compound	space group	case	expt.	theory	volume per atom [Å³/atom]
HfZr2VO8	Amm2	-	-	DFT-PBEsol	10.6
SnO (stannous oxide)	Cmce	initial space group Cmce	SnO (P4/nmm): volume 17.46 Å³/atom (diffraction)	PBE+D3(BJ)	17.6
ZnIn2	I4/mcm	-	-	DFT (LDA)	20.8
Se2S	C2	-1% biaxial strain in the (001) plane	-	PBE+D3(BJ)	23.5
Sr2ZrRuO6	I4/m	-	-	DFT-PBEsol	12.8
ordered Ta0.5Nb0.5P	Imm2	+2% isotropic strain within the (001) plane	-	DFT-PBEsol	15.8
TaRuCoAl	P4mm	pressure: 2 GPa	-	DFT (LDA)	13.2
ordered Cd0.5Hg0.5Se0.5Te0.5	P3m1	-1% isotropic strain within the (0001) plane	-	DFT-r2SCAN	32.0
SnPtSe4	P-3m1	ε_[11-20] = +1%, uniaxial	-	PBE+D3(BJ)	22.5
Ag2CdSiSe4	Fmm2	-	-	DFT-PBEsol	25.0
Mg3As2	Pn-3m	-	volume 22.70 Å³/atom (diffraction)	PET-OMat-S+D3(BJ) (machine-learned potential)	23.0
ordered Si0.5Ge0.5	P-3m1	-	-	DFT-PBEsol	21.3
Mg4HfN4	P-43m	-	-	PET-MAD-S 1.6 (machine-learned potential)	12.9
perovskite rubidium manganese trifluoride	-	+1.6% isotropic strain within the (001) plane	-	CHGNet 0.3.0+D3(BJ) (machine-learned potential)	15.9
epsilon-FeSi	P213	+0.8% biaxial strain in the (001) plane	-	DFT-PBEsol	10.8
ordered Mg0.875Hg0.125Se0.75Te0.25	Amm2	-	-	PET-OMat-S (machine-learned potential)	29.2